Within r2SCAN meta-GGA, hexagonal Sc5MgIn3 intermetallic in P63/mcm is found to have an enthalpy of formation of -0.46 eV atom⁻¹.
Within r2SCAN meta-GGA, tetragonal Ca3Zr2O7 (calcium zirconium oxide) in I4/mmm is found to have an enthalpy of formation of -3.36 eV atom⁻¹.
BaLaGaO4 in P212121 was studied in HSE06 hybrid DFT, where its enthalpy of formation equals -2.82 eV atom⁻¹.
Within r2SCAN+rVV10, cadmoindite (In2CdS4) is found to have an enthalpy of formation of -0.82 eV atom⁻¹.
cubic KPdP (potassium palladium phosphide) in P213 was studied in r2SCAN meta-GGA, where its enthalpy of formation equals -0.57 eV atom⁻¹.
Lu4Al2O9 in P21/c was studied in r2SCAN0, where its enthalpy of formation equals -3.72 eV atom⁻¹.
Within r2SCAN meta-GGA, Pt5InP in P4/mmm is found to have an enthalpy of formation of -0.51 eV atom⁻¹.
Within DFT (PBEsol), monoclinic InGa2AlO6 (indium gallium aluminum oxide) in C2/c is found to have an enthalpy of formation of -2.11 eV atom⁻¹.
Within r2SCAN meta-GGA, tetragonal Pt2CuIn intermetallic in P4/mmm is found to have an enthalpy of formation of -0.43 eV atom⁻¹.
Within r2SCAN+rVV10, orthorhombic Ba5Bi2O2 (barium bismuth oxide) in Ima2 is found to have an enthalpy of formation of -1.93 eV atom⁻¹.
rhombohedral GeSe2 in R-3m was studied in r2SCAN+rVV10, where its enthalpy of formation equals -0.17 eV atom⁻¹. As measured, GeSe2 (phase not stated) has a formation enthalpy of -0.32198 eV/atom (298.15 K).
Within r2SCAN meta-GGA, 3C-GeC is found to have an enthalpy of formation of 0.37 eV atom⁻¹.
Within r2SCAN meta-GGA, hexagonal Nb5Si3 is found to have an enthalpy of formation of -0.63 eV atom⁻¹. Measurements on Nb5Si3 (tetragonal, I4/mcm) find a formation enthalpy of -0.5855 eV/atom (298 K).
rhombohedral NdAlO3 (neodymium aluminum oxide) in R-3c was studied in r2SCAN meta-GGA, where its enthalpy of formation equals -3.60 eV atom⁻¹. Measurements on it find a formation enthalpy of -1794.1 kJ/mol, or -3.7189 eV/atom (perovskite, 298 K).
beta-MoFeO4 in C2/m was studied in r2SCAN+U+rVV10, where its enthalpy of formation equals -1.82 eV atom⁻¹. Experiment gives it a formation enthalpy of -1060 kJ/mol (298 K, Kubaschewski's thermochemical tables).
orthorhombic Sr3CaO4 (strontium calcium oxide) in Imm2 was studied in r2SCAN meta-GGA, where its enthalpy of formation equals -2.92 eV atom⁻¹.
Within r2SCAN meta-GGA, cubic LiPdAl2 intermetallic in Fm-3m is found to have an enthalpy of formation of -0.65 eV atom⁻¹.
Within r2SCAN+rVV10, tetragonal CdZn4Te5 (cadmium zinc telluride) in I-4 is found to have an enthalpy of formation of -0.53 eV atom⁻¹.
Within r2SCAN+rVV10, cubic In4SbP3 in P-43m is found to have an enthalpy of formation of -0.27 eV atom⁻¹.
orthorhombic InS was studied in r2SCAN+rVV10, where its enthalpy of formation equals -0.71 eV atom⁻¹. In experiments on it, the formation enthalpy is -138.1 kJ/mol (298.15 K).
Sr2Sc2O5 in Cmce was studied in HSE06 hybrid DFT, where its enthalpy of formation equals -3.11 eV atom⁻¹.
hexagonal YCo3Ga2 intermetallic in P6/mmm was studied in r2SCAN meta-GGA, where its enthalpy of formation equals -0.31 eV atom⁻¹.
tetragonal GaTaO4 (gallium tantalum oxide) in I41md (no spin) was studied in r2SCAN meta-GGA, where its enthalpy of formation equals -2.65 eV atom⁻¹.
Within r2SCAN meta-GGA, tetragonal Ti4CN3 in I4/mmm is found to have an enthalpy of formation of -1.73 eV atom⁻¹.
Within r2SCAN+rVV10, CdSn2Sb2 in R-3m is found to have an enthalpy of formation of 0.06 eV atom⁻¹.
Zr2Ta2C3 in C2/m was studied in r2SCAN meta-GGA, where its enthalpy of formation equals -0.86 eV atom⁻¹.
Within r2SCAN+U, monoclinic NiVO4 (nickel vanadium oxide) in C2/m is found to have an enthalpy of formation of -1.70 eV atom⁻¹.
Within PBE0, orthorhombic BaLu2O4 (barium lutetium oxide) in Cmcm is found to have an enthalpy of formation of -3.35 eV atom⁻¹.
tetragonal V8N (vanadium nitride) in P42/mnm was studied in r2SCAN meta-GGA, where its enthalpy of formation equals -0.39 eV atom⁻¹.
hexagonal MnGd6Po2 in P-62m was studied in r2SCAN meta-GGA, where its enthalpy of formation equals -0.60 eV atom⁻¹.
hexagonal Y4TeSe3 in P63/mmc was studied in r2SCAN meta-GGA, where its enthalpy of formation equals -1.91 eV atom⁻¹.
BaAs2O6 in C2/c was studied in r2SCAN meta-GGA, where its enthalpy of formation equals -1.91 eV atom⁻¹.